Computed values

wurtzite aluminum antimonide (space group #186), -1.2% biaxial strain in the (11-20) plane / GLLB-SC / theoretical smallest direct gap 1.691 eV [experiment: unstrained AlSb (F-43m): smallest direct gap 2.15 eV]
Na2SrGeS4 (space group I-42m) / GW (G₀W₀@PBE) / theoretical smallest direct gap 4.255 eV [experiment: Na2SrGeS4 (R3c): band gap 3.8 eV (powder, optical absorption edge)]
LiC (space group Immm) / GW (G₀W₀@PBE) / theoretical smallest direct gap 5.597 eV
GaIn3Se2S2 (space group #156), +3% biaxial strain in the (0001) plane / GW (G₀W₀@PBE) / theoretical smallest direct gap 0.380 eV
Al2O3 (space group R3m) / GW (G₀W₀@PBEsol) / theoretical smallest direct gap 6.378 eV [experiment: Al2O3 (sapphire, R-3c): band gap 9.0 eV (300 K)]
GeSi3O8 (space group #5), +2% biaxial strain in the (001) plane / HSE06@PBE / theoretical smallest direct gap 6.497 eV
3R-molybdenum diselenide, +1.5% biaxial strain in the (0001) plane, other dimensions held / r2SCAN0 / theoretical smallest direct gap 2.521 eV [experiment: unstrained MoSe2 (P63/mmc): smallest direct gap 1.54 eV (spectroscopic ellipsometry)]
Zn2SSe (space group P3m1), -1.5% biaxial strain in the (0001) plane / RPBE / theoretical smallest direct gap 1.418 eV
paraelectric lithium niobate, +1% biaxial strain in the (0001) plane / MS2 / theoretical smallest direct gap 2.659 eV [experiment: unstrained LiNbO3 (R3c): smallest direct gap 4.0 eV (single crystal, 298 K, direct transition)]
Pb2SeTe (space group R-3m), on the lattice of Sn2SeTe / HSE06 hybrid DFT / theoretical smallest direct gap 0.633 eV [experiment: unstrained PbSe0.5Te0.5 (alloy, Fm-3m): band gap 0.3 eV (300 K, optical gap)]
Sn4S5Se3 (space group #8), -2.4% uniaxial strain along [010] / HSE06@PBE / theoretical smallest direct gap 1.078 eV [experiment: unstrained SnS1.25Se0.75 (alloy, P-3m1): optical gap 1.71 eV (300 K, piezoreflectance)]
cadmium selenide (space group #186), on the lattice of CdS / HSE06@PBE / theoretical smallest direct gap 1.800 eV [experiment: unstrained CdSe (P63mc): band gap 1.7 eV (300 K)]
hydrogen (space group #139), +1.2% uniaxial strain along [001] / HSE06 hybrid DFT / theoretical smallest direct gap 11.24 eV [experiment: H2 (solid, P63/mmc): optical gap 10.9 eV (electronic excitation threshold at zero pressure)]
Al4Te2SeS (space group #156), +1.5% biaxial strain in the (0001) plane / PBE+D3(BJ) / theoretical smallest direct gap 1.065 eV
Al2TlKF8 (space group #65) / HSE06 hybrid DFT / theoretical smallest direct gap 7.240 eV
HfZrPb2O6 (space group #123) / HSE06@PBE / theoretical smallest direct gap 3.512 eV
NbTaLi2O6 (space group #148) / r2SCANh / theoretical smallest direct gap 4.175 eV
cubic lithium bismuthide (space group #225), -0.75% uniaxial strain along [111] / LDA (VWN) / theoretical smallest direct gap 1.124 eV
GaYN2 (space group #166) / MS2 / theoretical smallest direct gap 2.135 eV
HfZrSr2O6 (space group #123) / HSE06@PBE / theoretical smallest direct gap 5.678 eV
InPS4 (space group #82), +0.75% biaxial strain in the (100) plane / HSE06@PBE / theoretical smallest direct gap 3.531 eV [experiment: unstrained InPS4 (I-4): band gap 3.44 eV]
KSrCO3F (space group P-6m2) / HSE06@PBE / theoretical smallest direct gap 5.851 eV [experiment: optical gap 6.36 eV (single crystal, UV transmission cut-off wavelength)]
NbTa3O10 (space group #38), -3.6% biaxial strain in the (001) plane, other dimensions held / HSE06@PBE / theoretical smallest direct gap 5.028 eV
Cd2Mg2S3Se (space group #156) / DFT (PBEsol) / theoretical smallest direct gap 1.166 eV